First-principles data

[r2SCAN+rVV10] K2Th2Se5 (No. 64), (100) surface: specific surface energy = 0.31 J/m2
[r²SCAN] In2Ti2O7 (No. 62): ρ_calc = 5.90 g cm⁻³, decomposition energy ΔEd (compound minus competing phases) = 71 meV/atom, atomisation energy per atom = 5.66 eV/atom
[r2SCAN, from the Fermi surface] SmIr2Si2 (No. 139): direction-averaged plasma frequency = 4.46 eV
[HSE] Cd5Te4S (No. 160): theoretical E_gap = 1.11 eV
[HSEsol] Bi7Cu16TaO32 (C2) (remark: the magnetic order is undecided): total magnetic moment per atom = 0.00 μB/atom
[r²SCAN] NbPtSi (No. 62), (011) surface: specific surface energy = 2.25 J/m2
[r²SCAN] BaRu2Ge2 (No. 139): atomic volume = 21.3 Å³/atom
[r²SCAN] MgGaAlS4 (No. 82), (100) surface: ionisation energy = 6.59 eV
[HSE] CdGeO3 (No. 15): atomic volume = 13.2 Å³/atom; vs experiment: volume 12.98 Å³/atom (diffraction)
[r²SCAN] TmCuW2O8 (No. 13), (111) surface: specific surface energy = 0.69 J/m2
[r²SCAN] CdGa4Sb4S (No. 160): modulus of rigidity (G) = 31 GPa, Young's modulus (Y) = 78 GPa
[r2SCAN+rVV10] LiCu4Zn8 (No. 139): K0 = 106 GPa
[HSE] CaAl2O4 (No. 14): theoretical E_gap = 6.27 eV
[HSE] Y3MoO6 (R-3): atomic volume = 14.0 Å³/atom
[r²SCAN] half-Heusler VCoSb: maximum local moment m_max = 1.56 μ_B, net magnetization = 0.24 T, spin polarization ratio at the Fermi energy (absolute value) = 100 %; vs experiment: saturation moment per atom 0.06 μB (C1b, annealed at 850 C, weak itinerant ferromagnet, static magnetization)
[r²SCAN] Na2Cu2ThS4 (No. 12), neutral Cu vacancy defect, Cu-rich regime: E_form = 0.54 eV